GaNbRh$_{2}$ (No. 225) was studied in DFT (PBE), where its mean atomic volume equals 15.2 Å³/atom.

Within r2SCAN+rVV10, Pt$_{2}$W$_{3}$Ta$_{11}$S$_{2}$ (No. 99) is found to have a mean atomic volume of 16.9 Å³/atom.

Within r2SCAN+rVV10, YCmBr$_{6}$ (No. 146) is found to have a mean atomic volume of 35.2 Å³/atom.

Within DFT (PBE), LaCo4Mn3O12 (Im-3) is found to have a mean atomic volume of 9.6 Å³/atom.

Within DFT (r2SCAN), Fe$_{2}$BaO$_{2}$S$_{2}$ (No. 53) is found to have a mean atomic volume of 19.9 Å³/atom.

Mn$_{3}$Cu$_{2}$F$_{10}$ (No. 2) was studied in r2SCAN+U, where its mean atomic volume equals 11.8 Å³/atom.

Within DFT (PBE), Ta$_{2}$N$_{3}$ (No. 115) is found to have a mean atomic volume of 10.4 Å³/atom.

Within DFT (r2SCAN), Ta3Os3SiB2 (P-62m) is found to have a mean atomic volume of 13.3 Å³/atom.

Within r2SCANh, rhombohedral CdSrO2 (R-3m) is found to have a mean atomic volume of 14.7 Å³/atom.

Within DFT (r2SCAN), Bi$_{2}$Ni$_{4}$Ta$_{3}$ (No. 139) is found to have a mean atomic volume of 17.8 Å³/atom.

ScNiAs (P63/mmc) was studied in DFT (r2SCAN), where its mean atomic volume equals 15.8 Å³/atom.

Within r2SCAN+rVV10, RaBa2TiS5 (I4/mcm) is found to have a mean atomic volume of 27.9 Å³/atom.

Within DFT (PBE), AgFe$_{2}$O$_{6}$As (No. 43) is found to have a mean atomic volume of 16.4 Å³/atom.

tetragonal PrAg2O4 (I41/a) was studied in DFT (PBE), where its mean atomic volume equals 13.9 Å³/atom.

Within r2SCAN+D4, Se2S3Cl2 (C2) is found to have a mean atomic volume of 27.4 Å³/atom.

UAgBa$_{2}$O$_{6}$ (No. 87) was studied in DFT (r2SCAN), where its mean atomic volume equals 16.0 Å³/atom.

cubic GaOsW6 (Pm-3) was studied in DFT (r2SCAN), where its mean atomic volume equals 15.5 Å³/atom.

Within DFT (r2SCAN), La4Mg2PdZn3 (Immm) is found to have a mean atomic volume of 26.4 Å³/atom.

WBO$_{4}$ (No. 141) was studied in DFT (r2SCAN), where its mean atomic volume equals 8.8 Å³/atom.

Y$_{3}$CaRb$_{3}$Se$_{7}$ (No. 160) was studied in r2SCAN+rVV10, where its mean atomic volume equals 29.8 Å³/atom.

Within r2SCAN+U, CoLi$_{3}$F$_{6}$ (No. 12) is found to have a mean atomic volume of 10.4 Å³/atom.

Within DFT (r2SCAN), MgMn2Ge (Cmcm) is found to have a mean atomic volume of 15.8 Å³/atom.

Within DFT (r2SCAN), CuGdS$_{2}$ (No. 14) is found to have a mean atomic volume of 18.9 Å³/atom. Experimentally, it has a volume of 18.79 Å³/atom (diffraction).

Within r2SCAN+rVV10, thallium selenate (No. 164) is found to have a mean atomic volume of 18.1 Å³/atom. When Tl2SeO4 (Pnma) is measured, the volume is 18.84 Å³/atom (291 K, diffraction).